Simulation summary

With GGA-PBEsol, we obtain for 3C-carborundum [#216] (+1.5% uniaxial strain along [111]) a mean atomic volume of 10 A^3/atom. In the lab, unstrained SiC (F-43m) shows a volume of 10.35 Å³/atom (diffraction).
Calculations on cubic ruthenium diselenide (at 1.5 GPa) with GGA-PBEsol yield a cell parameter a of 5.901 Å, a crystallographic density D_x of 8.370 g/cm^3, an average nearest-neighbor distance of 2.453 Å, a shortest Ru–neighbor distance in the first coordination shell of 2.453 Å, a first-shell Ru bond distance (max.) of 2.453 Å and a relative change in volume ΔV/V_0 of -0.895 %. When RuSe2 (pyrite type, Pa-3) at ambient pressure is measured, a = 5.935 Å (X-ray diffraction). When RuSe2 (pyrite, Pa-3) at ambient pressure is measured, the density is 8.25 g/cm³.
Calculations on magnesium monoxide [#225] with HSE yield a computed lowest direct bandgap of 6.429 eV. Experimentally, MgO (Fm-3m) has a band gap of 7.8 eV (rock-salt, approximate).
With GGA-PBEsol, we obtain for HfCu2In [#225] a bulk modulus of 139 GPa.
With GGA-PBEsol, we obtain for Ca3NSb [Pm-3m] (-1% biaxial strain in the (111) plane) (remark: without LO-TO splitting) a highest optical phonon frequency at Γ of 329 cm⁻¹.
With GW (G₀W₀@PBE), we obtain for rock salt sodium bromide a computed band-gap energy of 6.8 eV. As measured, it has a band gap of 7.5 eV (rock-salt, approximate).
With GFN1-xTB (tight binding), we obtain for zinc blende indium monophosphide (+2% uniaxial strain along [111], other dimensions held) a lowest ω_opt(Γ) (< 0 if imaginary) of 318.6 cm⁻¹.
With GGA-PBEsol, we obtain for TiWCuAl [#216] an elastic modulus C44 of 66.82 GPa, a ħω_p (directional average) of 2.527 eV, a product of resistivity and electron mean free path, averaged over directions of 18.36 10⁻¹⁶ Ω m², a VRH Poisson's ratio of 0.381, a polycrystalline longitudinal elastic wave velocity v_l of 4.881 km/s and a transverse sound velocity v_t of the polycrystalline aggregate of 2.140 km/s.
With revPBE, we obtain for HfTaC2 [P4/nmm] a density of states N(E) averaged over approximately E_F ± 0.2 eV of 0.223 states/eV per atom.
With PET-OMAD-S (machine-learned potential), we obtain for Lu2ZrB6 [R-3m] a bulk modulus of 174 GPa.
With LDA, we obtain for CaAlSiH [#156] a mean atomic volume of 16 A^3/atom.
With GGA-PBEsol, we obtain for TaWMoP3 [#156] a bulk resistivity at room temperature of 18 μΩ-cm.
With TPSS, we obtain for half-Heusler TaFeSb [#216] an electron band mass of 0.34 m₀.
Calculations on Al3P2Sb [#156] with HSE06@PBE yield a computed band-gap energy of 0.8 eV.
Calculations on alpha-Zr [P63/mmc] with r²SCAN yield a mean atomic volume of 23 A^3/atom. In the lab, it shows a volume of 23.28 Å³/atom (diffraction).
With non-SCC DFTB (tight binding), we obtain for boron nitride [#216] (at 16 GPa) a mean atomic volume of 6 A^3/atom. In the lab, BN (F-43m) at ambient pressure shows a volume of 5.91 Å³/atom (diffraction).
Calculations on Nowotny–Juza LiMgAs (at 10 GPa) with LDA+SOC yield an electron band mass of 0.28 m₀.
With vdW-DF, we obtain for B2 YZn a computed band-gap energy of 0.0 eV. Experiment gives it a band gap of 0 eV (a metal, no gap).
With rev-vdW-DF2, we obtain for rock salt lanthanum monoselenide a density of states N(E) averaged over approximately E_F ± 0.2 eV of 0.532 states/eV per atom and a mean Fermi speed of 8.048 10⁵ m/s.
Calculations on NaNCO [#160] (+1.5% biaxial strain in the (0001) plane, other dimensions held) with MACE-MPA-0 (machine-learned potential) yield a strain-induced change in total energy of 0.922 meV per atom and a half-trace of the in-plane stress tensor (compression negative) of 0.633 GPa.
With GGA-PBE, we obtain for antifluorite dirubidium sulfide a mean atomic volume of 40 A^3/atom. When Rb2S (Fm-3m) is measured, the volume is 37.31 Å³/atom (diffraction).
With r²SCANh, we obtain for ordered Sc0.75Al0.25N [#156] (on the lattice of Ga3AlN4) a computed lowest direct bandgap of 4.057 eV.
Calculations on carbon [#227] (at 12 GPa) with PET-OMAD-S (machine-learned potential) yield a mean atomic volume of 5 A^3/atom. In experiments on C (Fd-3m) at ambient pressure, the volume is 5.67 Å³/atom (313 K, diffraction).
Calculations on ordered NbFeSb0.25As0.75 [#215] with revTPSS yield an electron band mass of 0.29 m₀.